Crystal; Symmetry; Case; experiment; Functional; Remark; Result
K5Cu3O4; P21; temperature: 300; -; Boltzmann equation in PET-MAD, on a structure that the potential relaxed and DFT didn't; -; phonon ⟨Γ/ω⟩ at 300 K (MLIP, BTE) 8.34 %
Tl₂GeTe₄; Pnma; -; -; r2SCAN+rVV10; -; ΔEf -0.18 eV per atom
LuTe; P6̄m2; -; -; r2SCAN+rVV10; -; "modulus of rigidity 45 GPa; E 112 GPa"
InAs; Pbam; temperature: 300, grain: 50; InAs (zincblende, F-43m): thermal conductivity = 26 W/(m K); Boltzmann equation in r2SCAN+rVV10; -; "BTE-calculated mean phonon thermal conductivity κph at 300 K using the r²SCAN functional 9.61 W/m-K; 300 K lattice thermal conductivity (LTC) in the lowest-κ direction from r2SCAN Boltzmann transport calculations 7.26 W/m-K; lattice thermal conductivity anisotropy ratio κ_max/κ_min at 300 K (BTE, r2SCAN) 1.70; mean phonon Γ/ω at 300 K (r2SCAN BTE) 1.07 %; relative coherence contribution to the lattice thermal conductivity at 300 K (BTE, r2SCAN) 2.53 %; average κ_lat (r2SCAN+vdW, 300 K, grain size 50 nm) 3.3 W/m-K"
WBO₃; C2/c; -; -; r2SCAN+U; -; bulk elastic modulus 245 GPa
Li2Ti3Pd2AuIn3; P3m1; (0001) surface; -; r²SCAN; may be polar; γ_surf 1.35 J/m²
BiPb₃InHg; P6̄; -; -; DFT-LDA; -; mean atomic volume 27.4 Å3/atom
Pt8Zn3Si5; Pm; -; -; r²SCAN; -; ΔEf -0.66 eV per atom
NaTaO2; P21/m; -; -; r²SCAN; -; "density 8.81 g/cm3; energy above the convex hull of competing phases 183 meV per atom; cohesive energy Ec 5.95 eV per atom"
In₂MgO₄; P4₁22; -; -; r²SCAN; -; net magnetic moment μ 0.00 μB/atom
Cu3AgP8; P21; temperature: 300; -; HSE; -; "HSE06 BTE lattice thermal conductivity κL in the best-conducting direction at 300 K 1.48 W/m-K; Tr(κL)/3 of the isotope-pure crystal at 300 K from the phonon Boltzmann equation with HSE06 1.09 W/m-K; fraction of the scattering of heat-carrying phonons arising from four-phonon (4ph) processes in an HSE06 Boltzmann transport calculation at 300 K 16.0 %; κ-weighted median phonon MFP (HSE06, BTE, 300 K) 30.5 nm; HSE06 lattice thermal conductivity in the a direction at 300 K from the phonon BTE 0.92 W/m-K; κL along b at 300 K (BTE, HSE06) 1.11 W/m-K"
PtS; P4₂/mmc; gap: G0W0, wavelength: 193, period: 100, width: 30, height: 150; -; Meep, on r2SCAN with the gap of G₀W₀@r2SCAN; -; "extinction ratio of the wire grid at 193 nm 40.0 dB; WGP transmission T (λ = 193 nm) 26 %"
Gd2Ge2O7; P1; -; -; r²SCAN; -; "modulus of rigidity 48 GPa; E 126 GPa"
Zn₂AuRb; R3m; spin-orbit: if heavy; -; the Boltzmann equation for a metal (r2SCAN, scaled by Ziman's formula, with PBEsol's spin-orbit correction); -; Ziman resistivity ρe-ph at T = 77 K (r²SCAN plus SOC correction, if any) 3.41 μΩ-cm
NbLi₃O₄; I4̄3m; -; -; r²SCAN; -; bulk elastic modulus 104 GPa
BeCa₂H₂F₄; I4̄2m; -; -; r2SCAN+rVV10; -; "density 2.37 g/cm3; energy above the convex hull of competing phases 170 meV per atom; cohesive energy Ec 4.56 eV per atom"
kesterite ZnCu₂GeSe₄; -; -; band gap = 1.38 eV (powder, diffuse reflectance); DD-r2SCANH with spin-orbit coupling; -; calculated band gap 0.76 eV
ordered SiTe₀.₅S₁.₅; P2₁/c; -; -; r2SCAN+rVV10; -; largest eigenvalue of κ_lat (r2SCAN, phonon BTE, T = 300 K) 4.44 W/m-K
PO₂Cl; Pna2₁; -; -; HSE; -; ΔEf -1.65 eV per atom
GaIn₆; P2₁/c; -; -; r²SCAN; -; mean atomic volume 25.8 Å3/atom
RhNi₃KCs₂Te₆; R3̄m; -; -; r2SCAN+rVV10; -; mean atomic volume 30.3 Å3/atom
W₂ZrN₄; Pnnm; -; -; r²SCAN; -; "modulus of rigidity 181 GPa; E 444 GPa"
GeNb₂TeO₁₀; P1; temperature: 300; -; Boltzmann equation in PET-MAD, on a structure that the potential relaxed and DFT didn't; -; "average lattice thermal conductivity at 300 K from the Boltzmann transport equation with a machine-learned potential 9.55 W/m-K; largest eigenvalue of the κl tensor at 300 K (MLIP + BTE) 12.47 W/m-K; κL along the lowest-κ direction at 300 K (MLIP, BTE) 6.80 W/m-K; ratio of κL along the most conductive direction to that along the least conductive at 300 K (Boltzmann transport, ML interatomic potential) 1.83; κL,avg (300 K, isotopically pure, BTE, MLIP) 9.61 W/m-K; phonon ⟨Γ/ω⟩ at 300 K (MLIP, BTE) 1.40 %"
Cu₂BaK₂O₃; Amm2; -; -; r2SCAN+U; -; bulk elastic modulus 48 GPa
Ga₂Zn₂BaN₄; P4₂/m; -; -; r²SCAN; -; bulk elastic modulus 139 GPa
cubic perovskite CsCdBr3; Pm-3m; -; CsCdBr3 (P63/mmc): optical gap = 4.1 eV (experimental value quoted from earlier work); HSE; -; calculated minimum direct band gap 2.42 eV
NbAlMg₂O₆; R3; -; -; DD-r2SCANH with spin-orbit coupling; -; calculated band gap 6.40 eV
Hf₂PbBaSe₂S₄; Pmn2₁; -; -; HSEsol; -; ΔEf -1.60 eV per atom
ZnNb₂Zr₂; P4/mmm; -; -; r²SCAN; -; mean atomic volume 19.2 Å3/atom
GaBa₃N₃; R3̄c; -; -; r²SCAN; -; mean atomic volume 22.8 Å3/atom
HfTiGe4; F222; -; -; r²SCAN; -; net magnetic moment μ 0.00 μB/atom
ordered Cd₀.₅Zn₀.₅Te; R3m; temperature: 300; Cd0.5Zn0.5Te (alloy, F-43m): thermal conductivity = 2.473 W/(m K) (295 K, photopyroelectric diffusivity and effusivity); r²SCAN; -; κL along c at 300 K (r2SCAN-BTE) 5.05 W/m-K